Computed values

A two-dimensional structure of HfZrS$_{4}$ was studied in DFT-PBEsol, where its calculated maximum gap around the Fermi energy equals 1.179 eV and its calculated gap between the highest occupied and lowest unoccupied levels equals 1.179 eV.
A (001)-oriented surface of tetragonal lithium iron(III) oxide [I4$_{1}$/amd] (4.1 Å film) was studied in DFT-PBEsol, where its E$_{vac}$ − E$_{F}$ equals 4.78 eV.
A (11$\bar{2}$0)-oriented surface of rhombohedral MgLa$_{2}$TiO$_{6}$ [R$\bar{3}$] (5.6 Å film) was studied in DFT-PBEsol, where its average nearest-neighbor distance equals 1.985 Å, its extent of the slab's atomic coordinates along the surface normal equals 4.831 Å and its minimum distance between any two atoms equals 1.826 Å.
Within PBE+D3(BJ), Te substituting for Se (site 2 of 3) in Ge5S7Se3 [P3m1] (1 in 12) is found to have a density of states within about 0.4 eV of the Fermi energy of 0.168 states/eV per atom.
Within DFT-r2SCAN, a neutral O vacancy (site 2 of 3) in Mn5O8 [C2/m] (26-atom cell, Mn-rich) (remark: doubtful: it includes the strain energy of another functional's geometry) is found to have a formation energy E$_{f}$ of 0.65 eV.
Within r2SCAN+rVV10, 2H-molybdenum ditelluride [P6$_{3}$/mmc] is found to have an average volume per atom of 25.8 Å3/atom. As measured, it has a volume of 24.96 Å³/atom (diffraction).
Within DFT-PBE, a (11$\bar{2}$0)-oriented surface of layered lithium cobalt oxide (8.5 Å film) is found to have a surface energy per unit area of 2.09 J m⁻².
A neutral O vacancy (site 5 of 5) in La4Y2O9 [P-1] (30-atom cell, from the pure elements) was studied in SevenNet-0+D3(BJ) (machine-learned potential), where its formation energy E$_{f}$ equals 6.37 eV.
Within rev-vdW-DF2, Ga2Al3Sb5 [Imm2] is found to have an average volume per atom of 30.1 Å3/atom.
Within DFT (LDA), a neutral vacancy on the Al sublattice ($\mathrm{V_{Al}}$) in rhombohedral Mg$_{2}$AlNbO$_{6}$ [R3] (40-atom cell) is found to have an average nearest-neighbor outward relaxation at the defect site of 0.234 Å and a maximum host-atom displacement Δr$_{max}$ of 0.299 Å.
A Sn-for-As substitution ($\mathrm{Sn_{As}}$) in cubic Mo$_{6}$GaAs [Pm$\bar{3}$] (1 in 4) was studied in DFT-PBE, where its unit-cell edge length a equals 4.980 Å, its ⟨d⟩ from the doped site to its 12 NNs equals 2.836 Å and its relative change in mean atomic volume equals 1.294 %.
Within DFT-PBE, Al substituting for Si in β-Si3N4 [P63/m] (1 in 12) is found to have a substitution energy of 1.34 eV.